crystal; space group; case; theory; remark; result; lab value
AgCuBr2; P3m1; -; PBE; -; "lattice constant a 4.173 Å; lattice constant c 7.154 Å; density 5.097 g/cm³; mean distance to the nearest neighbour 2.533 Å; shortest distance from Cu to its first shell of neighbours 2.464 Å; longest distance from Cu to its first shell of neighbours 2.523 Å"; -
Sn2Cu3Ag3; Pm, #6; -; SevenNet-0 (machine-learned potential); -; bulk modulus 91 GPa; -
Rb2Fe2As2O7; Imm2; -; PBE+U; -; energy of formation -1.82 eV per atom; -
V3HfN4; R-3m, #166; -; PW91; -; density of states within about 0.2 eV of the Fermi level 0.700 states/eV per atom; -
NiDyGe2; Immm, #71; -; PBE; -; "lattice constant a 4.176 Å; lattice constant b 8.520 Å; lattice constant c 15.95 Å"; a = 4.178, b = 8.864, c = 15.745 Å (293 K, diffraction, on the paper's own axes)
MoTi; Cmmm, #65; +2.25% shear strain between [100] and [010]; EAM (force field); "doubtful: it relaxed to a cell whose proportions differ from the given one's by over 8%; without LO-TO splitting"; top optical phonon 294 cm⁻¹; -
Zn2Cd2S3Se; P3m1, #156; -; PET-OMat-S (machine-learned potential); -; bulk modulus 56 GPa; -
hexagonal diamond Si; -; +2.4% uniaxial strain along [1-100]; GW (G0W0 from PBE); -; computed smallest direct gap 1.302 eV; unstrained Si (phase not stated): smallest direct gap = 3.4 eV (4.2 K, at Γ point)
CrH2; Fm-3m; -; SevenNet-l3i5 (machine-learned potential); not the ground state; volume 5.8 Å³ per atom; -
NbTaLi2O6; R-3, #148; -; PBEsol; -; mean electron mass 0.61 electron masses; -
BiCuF4; Cmmm, #65; at 8 GPa; PBEsol; -; volume 13.9 Å³ per atom; -
SnSiGeAs4; P2; -; PBEsol; -; computed band gap 0.00 eV; -
TlGa3AlSb5; R3m; -; BLYP+D3(BJ); -; energy of formation -0.05 eV per atom; -
Ru2CeSi2; I4/mmm, #139; -1% biaxial strain in the (001) plane; RPBE; doubtful; density of states within about 0.2 eV of the Fermi level 1.142 states/eV per atom; -
CdGeN2; R3m, #160; -; PBE; -; density of states within about 0.2 eV of the Fermi level 0.127 states/eV per atom; -
CuZn2Te3; P3m1; at 2 GPa; PBE; -; computed band gap 0.00 eV; -